First-principles data

RuNi8 in I4/mmm by DFT (PBEsol) (remark: without LO-TO splitting) => highest zone-center phonon 281 cm-1
AlLa$_3$O in No. 221 by MACE-MPA-0 (machine-learned potential) (remark: without LO-TO splitting) => highest zone-center phonon 270 cm-1
ScGeSbTe4 in R3m, +1.5% biaxial strain in the (0001) plane by r2SCAN+rVV10 (remark: without LO-TO splitting) => highest zone-center phonon 236 cm-1
BiBa$_2$KO$_5$ in No. 71, (010)-plane biaxial strain: -3%, cell clamped out of plane by DFT (PBEsol) (remark: without LO-TO splitting) => highest zone-center phonon 654 cm-1
famatinite (Cu$_3$SbS$_4$) by r2SCAN meta-GGA (remark: without LO-TO splitting) => highest zone-center phonon 317 cm-1 [lab value: Cu3SbS4 (I-42m): highest zone-centre phonon = 340 cm⁻¹ (nanostructure, micro-Raman)]
Mn$_3$BeTe$_4$ in No. 156, fixed BeCd$_3$Te$_4$ cell by r2SCAN meta-GGA (remark: without LO-TO splitting) => highest zone-center phonon 419 cm-1
CuPt$_3$Mo$_4$ in No. 35 by EAM (force field) (remark: without LO-TO splitting) => highest zone-center phonon 200 cm-1
SnCu$_3$Te$_4$ in No. 121 by DFT (PBEsol) (remark: without LO-TO splitting) => highest zone-center phonon 193 cm-1
gamma-nitrogen (N), under an applied pressure of 2 GPa by r2SCAN+D3(BJ) (remark: without LO-TO splitting) => highest zone-center phonon 2420 cm-1 [lab value: N2 (Pa-3) at ambient pressure: highest zone-centre phonon = 2328 cm⁻¹ (Raman)]
Ti2N2O in C2/m, on the lattice of Hf2N2O by DFT (PBEsol) (remark: without LO-TO splitting) => highest zone-center phonon 694 cm-1
NiRbAsF$_6$ in No. 143 by DFT (PBEsol) (remark: without LO-TO splitting) => highest zone-center phonon 477 cm-1
FeZn2 in Cmcm by r2SCAN meta-GGA (remark: without LO-TO splitting) => highest zone-center phonon 265 cm-1
orthorhombic ScLaO$_3$ in No. 62 by r2SCAN meta-GGA (remark: without LO-TO splitting) => highest zone-center phonon 669 cm-1
TiZrTe$_4$ in No. 12, -1.2% strain applied along the [100] axis by r2SCAN+D3(BJ) (remark: without LO-TO splitting) => highest zone-center phonon 248 cm-1
AlGaS$_2$Se in No. 8, under biaxial strain of -0.5% in the (100) plane by HSE12 (remark: without LO-TO splitting) => highest zone-center phonon 507 cm-1
TaAs in No. 109, +1.5% uniaxial deformation along [001], cell otherwise fixed by AM05 (remark: without LO-TO splitting) => highest zone-center phonon 254 cm-1 [lab value: unstrained TaAs (non-centrosymmetric body-centred tetragonal, I41md): highest zone-centre phonon = 260.9 cm⁻¹ (single crystal, 300 K, polarized Raman scattering)]
AuK$_5$O$_2$Se in No. 123 by BLYP (remark: without LO-TO splitting) => highest zone-center phonon 543 cm-1
Ge$_5$Sn$_3$ in No. 160 by MACE-MPA-0 (machine-learned potential) (remark: without LO-TO splitting) => highest zone-center phonon 218 cm-1
InPd in No. 221, +2.25% strain applied along the [111] axis by LDA+SOC (remark: without LO-TO splitting) => highest zone-center phonon 156 cm-1
Rb4PbP2 in R-3m by HISS (remark: without LO-TO splitting) => highest zone-center phonon 271 cm-1
Heusler AlCo$_2$Ta, -2.25% uniaxial deformation along [110], cell otherwise fixed by SevenNet-0 (machine-learned potential) (remark: without LO-TO splitting) => highest zone-center phonon 252 cm-1
RbIrF6 in R-3m by r2SCAN meta-GGA (remark: without LO-TO splitting) => highest zone-center phonon 662 cm-1
fluorite-type BaBr$_2$ by PET-OMAD-S (machine-learned potential) (remark: without LO-TO splitting) => highest zone-center phonon 100 cm-1
Sr2Se3 in I41md, at 1 GPa by DFT (PBEsol) (remark: without LO-TO splitting) => highest zone-center phonon 237 cm-1
CdN6 in C2, at 10 GPa by r2SCAN meta-GGA (remark: without LO-TO splitting) => highest zone-center phonon 2227 cm-1
AlGa$_2$BP$_4$ in No. 160, (11$\bar{2}$0)-plane biaxial strain: -2.25%, cell clamped out of plane by DFT (PBEsol) (remark: without LO-TO splitting) => highest zone-center phonon 750 cm-1
HfLu$_2$N$_3$ in No. 164, fixed Y$_2$HfN$_3$ cell by HSE06 hybrid DFT (remark: without LO-TO splitting) => highest zone-center phonon 494 cm-1
ZrTi2CdIn2 in I4/mmm, on the lattice of ZrTi2ZnIn2 by r2SCAN meta-GGA (remark: without LO-TO splitting) => highest zone-center phonon 266 cm-1
kesterite Cu2ZnGeS4 in I-4, +2% biaxial strain in the (100) plane by HSE06 hybrid DFT (remark: without LO-TO splitting) => highest zone-center phonon 375 cm-1
MoO$_3$ in No. 173 by r2SCAN meta-GGA (remark: without LO-TO splitting) => highest zone-center phonon 986 cm-1 [lab value: MoO3 (Pnma): highest zone-centre phonon = 996 cm⁻¹ (298 K, b_u Mo-O stretch, infrared)]
VTa$_5$ in No. 65, under biaxial strain of +2.25% in the (010) plane by HSE06 hybrid DFT (remark: without LO-TO splitting) => highest zone-center phonon 229 cm-1
CuCdOS in No. 129 by SevenNet-0 (machine-learned potential) (remark: without LO-TO splitting) => highest zone-center phonon 516 cm-1